Simulation summary

| Compound | Space group | Case | Functional | Remark | Result | measured |
|---|---|---|---|---|---|---|
| AsGe6N7 | P31c | - | HSE06 hybrid DFT | - | formation energy per atom 0.03 eV atom⁻¹ | - |
| O6ScY3 | R-3 | - | r2SCAN meta-GGA | - | bulk modulus 156 GPa | - |
| Ti3InGa2 | Pmma | (001) surface, slab: large | the study of adsorption in BEEF-vdW (on RPBE's structures) | - | σ_BEEF-vdW(ΔE_ads(H)) 0.13 eV; σ_BEEF-vdW(ΔE_ads(N)) 0.38 eV; BEEF-vdW ensemble uncertainty in the adsorption energy difference between H and N 0.27 eV | - |
| CeNbRu2 | P4/mmm | (001) surface | r2SCAN meta-GGA | - | workfunction 2.22 eV | - |
| ZrMo2O8 | P4/nnc | - | r2SCAN meta-GGA | - | crystallographic density D_x 4.13 g/cm^3; energy relative to the most stable decomposition products 14 meV/atom; cohesive energy of the solid 6.13 eV atom⁻¹ | ZrMo2O8 (monoclinic, C2/c): density 4.771 g/cm³ (powder, X-ray density, X-ray diffraction) |
| Al14Ca12O33 | I-4 | (130) surface plane | r2SCAN meta-GGA | - | surface formation energy 1.19 J/m^2 | - |
| MgRuSb | F-43m | (210) surface plane | r2SCAN meta-GGA | - | workfunction 3.71 eV | - |
| CeSi | Cmcm | - | r2SCAN meta-GGA | - | cell volume per atom 24.5 Å³ per atom | CeSi (Pnma): volume 24.42 Å³/atom (diffraction) |
| AsS3Sm3 | R3c | - | HSE06 hybrid DFT | 4f levels left out | calculated min. direct gap 1.28 eV; calculated band gap with SOC 1.22 eV | - |
| MoS4Te2Ti2 | R-3m | - | r2SCAN+rVV10 | - | cell volume per atom 21.3 Å³ per atom | - |
| Ba3Cu2F3LiSe3 | Pmmn | (012) surface plane | r2SCAN meta-GGA | - | surface formation energy 0.45 J/m^2 | - |
| O4VZn2 | Imma | - | HSE06 hybrid DFT | - | calculated E_gap 2.95 eV | - |
| F3GaNa2O4Te | Imma | - | r2SCAN meta-GGA | - | crystallographic density D_x 4.59 g/cm^3; energy relative to the most stable decomposition products 51 meV/atom; cohesive energy of the solid 4.03 eV atom⁻¹ | - |
| B8Hf5Hg2 | P-3m1 | - | r2SCAN meta-GGA | - | crystallographic density D_x 12.60 g/cm^3; energy relative to the most stable decomposition products 4 meV/atom; cohesive energy of the solid 6.35 eV atom⁻¹; DOS at E_F 0.11 per eV per atom | - |
| Al3GeMn3 | P4/nmm | - | r2SCAN meta-GGA | - | rigidity modulus 74 GPa; tensile modulus 175 GPa | - |
| galena (PbS) | Fm-3m | - | rev-vdW-DF2 | - | crystallographic density D_x 7.48 g/cm^3; energy relative to the most stable decomposition products -317 meV/atom | density 7.5 g/cm³ (300 K) |
| HgO6Sb2 | P-31m | - | HSE06 hybrid DFT | - | calculated min. direct gap 2.91 eV; calculated band gap with SOC 2.08 eV | - |
| C2TaTi | I41/amd | - | r2SCAN, harmonic | - | min. optical phonon freq. at Γ (DFT-r2SCAN, neg. if imag.) 162 cm⁻¹; highest Γ-point phonon frequency without LO-TO splitting (r2SCAN) 641 cm⁻¹; lowest cell-doubling phonon frequency (r2SCAN, negative if imaginary) 108 cm⁻¹; r2SCAN most negative phonon frequency (0 if no imaginary modes) 0 cm⁻¹; highest phonon frequency calculated with r2SCAN 756 cm⁻¹; mode-averaged phonon frequency ω_avg from the r2SCAN meta-GGA 407 cm⁻¹ | - |
| Fe2Mn6V7 | P4/mmm | - | r2SCAN meta-GGA | - | calculated E_gap 0.00 eV | - |
| BC3Cl3O6 | R3 | - | r2SCAN+rVV10 | - | cell volume per atom 18.6 Å³ per atom | - |
| Ag2HfI6 | Fdd2 | - | HSE06 hybrid DFT | - | calculated min. direct gap 2.57 eV | - |
| BaCaH3RbS | P4/nmm | - | r2SCAN meta-GGA | - | rigidity modulus 19 GPa; tensile modulus 47 GPa | - |
| C7Ti3W4 | P63/mmc | - | r2SCAN meta-GGA | - | cell volume per atom 10.2 Å³ per atom | - |
| GeLi2SrTe4 | I-42m | - | r2SCAN+rVV10 | - | crystallographic density D_x 4.72 g/cm^3; energy relative to the most stable decomposition products 6 meV/atom; cohesive energy of the solid 3.37 eV atom⁻¹ | - |
| Nd3CuO6 | P2/m | (110) surface, on: anion | r2SCAN meta-GGA | - | H adsorption energy at an anion site -1.52 eV | - |
| AlFGe3HMg6NaO14 | P-1 | - | HSE06 hybrid DFT | - | calculated min. direct gap 4.84 eV | - |
| B13CLiMg | Ima2 | - | r2SCAN meta-GGA | - | cell volume per atom 7.3 Å³ per atom | - |
| ReZn5Zr6 | Cmmm | - | r2SCAN meta-GGA | - | bulk modulus 125 GPa | - |
| As3Be2SbSi2 | C2 | - | HSE06 with spin-orbit coupling | - | calculated E_gap 1.29 eV | - |
| Ca4Ni3O28P8V | P1 | - | r2SCAN+U | - | bulk modulus 88 GPa | - |
| Al2Ge3O9 | P321 | - | r2SCAN meta-GGA | - | cell volume per atom 13.6 Å³ per atom | - |
| Mn3Fe2Ge2Si | Ibam | - | r2SCAN meta-GGA | - | cell volume per atom 12.9 Å³ per atom | - |